Computed values

Compound; Symmetry; Method; Volume [Å³/atom]; measured
Tl3LuCd4Zn6Mn2Sc2S18; R-3m; r2SCAN; 22.5; -
trigonal AlVSeS3; P3m1; r2SCAN+rVV10; 19.2; -
monoclinic CaMg12V5O18; Cm; r2SCAN+U; 9.8; -
orthorhombic Pd3AgGe; Pbcm; r2SCAN; 16.0; -
Ti2SiS5; P-1; r2SCAN+rVV10; 18.4; -
TiRu3B2; Pmc21; r2SCAN; 11.2; -
orthorhombic Al9P; Pmm2; r2SCAN; 16.9; -
tetragonal Li2Se; I4/mmm; r2SCAN; 17.6; Li2Se (Fm-3m): volume = 18.05 Å³/atom (diffraction)